We ran HSE03 on Hf2ZrTiS8 (Pmm2, No. 25) (under 4.5 GPa pressure) and found that its computed lowest direct bandgap is 1.174 eV.
We ran r2SCAN+rVV10 on Ti2CSe2 (I4/mmm, No. 139) (remark: without LO-TO splitting) and found that its highest Γ-point phonon frequency is 535 cm⁻¹.
We ran PBE+D2 on ordered Si0.625Ge0.375 (P-43m, No. 215) (under 2 GPa pressure) and found that its computed lowest direct bandgap is 0.413 eV.
We ran DFT (LDA) on ordered As2S1.5Te1.5 (C2/m, No. 12) and found that its formation energy from the elements is -0.07 eV atom⁻¹.
When MoReS2Se2 (Cm, No. 8) (+0.8% (100) biaxial strain) is calculated with LAK, the electronic DOS in a window of about ±0.2 eV centered on the Fermi energy is 0.413 states/eV per atom.
When Si2CrMo2N5 (R3m, No. 160) is calculated with PET-OMat-S (machine-learned potential) (remark: not the ground state), the minimum optical phonon frequency ω_min at the Γ point (imaginary modes negative) is -71.96 cm⁻¹.
We ran CHGNet 0.3.0 (machine-learned potential) on Cu (Fd-3m, No. 227) and found that its minimum optical phonon frequency ω_min at the Γ point (imaginary modes negative) is -101.2 cm⁻¹.
We ran PW91 on ordered Zr0.5Ti0.5Se2 (I-4m2, No. 119) and found that its electronic DOS in a window of about ±0.2 eV centered on the Fermi energy is 0.193 states/eV per atom.
We ran DFT (PBE) on Cd2HgZn3S6 (P3m1) (on the lattice of Mg2HgZn3S6) and found that its computed lowest direct bandgap is 0.960 eV.
When TeBr2 (P42/mnm, No. 136) is calculated with MACE-MPA-0+D3(BJ) (machine-learned potential), the V/N is 41.0 Å3/atom.
We ran RPBE on inverse perovskite La3InN (+2.4% (001) biaxial strain) and found that its electronic DOS in a window of about ±0.2 eV centered on the Fermi energy is 0.466 states/eV per atom.
When Ga4Se3S (P3m1) (+3.6% shear strain between [11-20] and [0001]) is calculated with HSE06@PBE, the computed lowest direct bandgap is 1.627 eV.
When B1 TiC (under 9 GPa pressure) is calculated with GFN1-xTB (tight binding) (remark: without LO-TO splitting), the highest Γ-point phonon frequency is 415 cm⁻¹.
We ran GFN1-xTB (tight binding) on TaW3S8 (P-6m2, No. 187) and found that its V/N is 17.0 Å3/atom.
We ran DFT (PBE) on Sc2S3 (C2/m, No. 12) (-0.5% strain applied along the [010] axis) and found that its V/N is 21.3 Å3/atom.
We ran DFT (PBE) on W3MoGe3Si5 (Cm, No. 8) (+0.8% strain applied along the [001] axis) and found that its computed electronic band gap is 0.00 eV.
When ordered Ge0.2Si0.8C (Imm2, No. 44) (in the SnSi4C5 lattice) is calculated with DFT (PBEsol) (remark: doubtful), the me* is 0.30 m₀.
When 3C-SiC (F-43m, No. 216) (+2.4% strain applied along the [001] axis) is calculated with MACE-MPA-0 (machine-learned potential), the V/N is 10.6 Å3/atom. As measured, unstrained SiC (F-43m) has a volume of 10.35 Å³/atom (diffraction).
When anti-CdI2-type Ti2O (P-3m1, No. 164) (-1.5% (0001) biaxial strain) is calculated with DFT (PBE), the cell length a is 2.935 angstrom, the lattice parameter c is 4.859 angstrom, the density is 5.119 g/cc, the mean distance to the closest neighbouring atom is 2.141 angstrom, the distance from oxygen to the closest atom in its first coordination shell is 2.141 angstrom and the first-shell O bond distance (max.) is 2.141 angstrom. In experiments on unstrained Ti2O (anti-CdI2 type, P-3m1), a = 2.959 Å (298 K). In experiments on unstrained Ti2O (hexagonal, P-3m1), the density is 5 g/cm³ (X-ray density).
When defect pyrochlore CsW2O6 is calculated with DFT (LDA) (remark: doubtful: the average over energy may be far from the value at the Fermi level itself, and can even change the other way), the electronic DOS in a window of about ±0.4 eV centered on the Fermi energy is 0.503 states/eV per atom.
When a sheet of CaPb3I8 (+1.5% biaxial strain in its plane) is calculated with HSE06@PBE, the valence band maximum below the vacuum level is 7.02 eV.
We ran DFT (PBEsol) on ordered Ga0.25Al0.75N (P-43m, No. 215) and found that its me* is 0.44 m₀.
When HfZrMo2O8 (Pmmm, No. 47) is calculated with DFT (PBEsol), the formation energy from the elements is -2.61 eV atom⁻¹.
When IrCo3Si4 (R3, No. 146) ((0001) in-plane biaxial strain of -3%, no out-of-plane cell relaxation) is calculated with DFT (PBE), the mean distance to the closest neighbouring atom is 2.310 angstrom, the distance from silicon to the closest atom in its first coordination shell is 2.302 angstrom and the first-shell Si bond distance (max.) is 2.872 angstrom.